Computed values

DFT (r2SCAN) predicts that S-site Bi (site 1 of 2) in triclinic InPS2Se2 (space group P1) (1 in 12) has a calculated max. energy gap near E_F of 0.960 eV and a calculated occupied-unoccupied gap of 0.960 eV. MN15 gives stannite-type Cu2ZnGeSe4 (remark: doubtful) a calculated max. energy gap near E_F of 2.401 eV. Experimentally, Cu2ZnGeSe4 (I-4) has a band gap of 1.38 eV (powder, diffuse reflectance). HSE06+D3(BJ) predicts that Ga8Te3Se5 (space group Cm) has a calculated max. energy gap near E_F of 1.402 eV and a calculated occupied-unoccupied gap of 1.402 eV. DFT-PBEsol predicts that a neutral Ca self-interstitial in monoclinic CaY2Se4 (space group P2/m) (28-atom cell) has a calculated max. energy gap near E_F of 1.109 eV and a calculated occupied-unoccupied gap of 0.000 eV. r2SCAN+SOC predicts that kesterite Cu2ZnGeS4 has a calculated max. energy gap near E_F of 1.010 eV and a calculated occupied-unoccupied gap of 1.010 eV. Measurements on it find a band gap of 2.11 eV (10 K, optical transmission). hybrid DFT (HSE06) gives Ba-site Zr (4-fold site) in palmierite-type Ba3Nb2O8 (1 in 6) (remark: doubtful: the moment doesn't fit the electron count, so bands are partly filled on this k-mesh) a calculated max. energy gap near E_F of 3.984 eV, a calculated occupied-unoccupied gap of 0.000 eV, a cell spin magnetic moment of 1 μB and a maximum site-projected spin moment of 0.358 μB. hybrid DFT (HSE06) gives a neutral Ga antisite on the P site (site 1 of 6) in monoclinic InGa5P6 (space group Pm) (24-atom cell) a calculated max. energy gap near E_F of 0.503 eV and a calculated occupied-unoccupied gap of 0.000 eV. r2SCAN+D3(BJ) gives Nb-site Ge in fergusonite LaNbO4 (1 in 4) a calculated max. energy gap near E_F of 4.417 eV and a calculated occupied-unoccupied gap of 0.000 eV. In the lab, undoped LaNbO4 (monoclinic fergusonite, C2/c) shows a band gap of 4.35 eV (powder, UV-vis diffuse reflectance). PBEsol0 predicts that trigonal LiGeBiTe3 (space group P3m1) has a calculated max. energy gap near E_F of 1.778 eV and a calculated occupied-unoccupied gap of 1.778 eV. r2SCAN50 predicts that trigonal PbB2O3F2 (space group P31m) has a calculated max. energy gap near E_F of 9.913 eV and a calculated occupied-unoccupied gap of 9.913 eV. optPBE-vdW gives a neutral Ba vacancy defect in monoclinic Ba2LuBiO6 (space group C2/m) (30-atom cell) (remark: doubtful: the result may have an error that comes from the set-up or the analysis) a calculated max. energy gap near E_F of 2.103 eV. r2SCAN0 predicts that triclinic FrSnTe3 (space group P-1) has a calculated max. energy gap near E_F of 2.245 eV and a calculated occupied-unoccupied gap of 2.245 eV.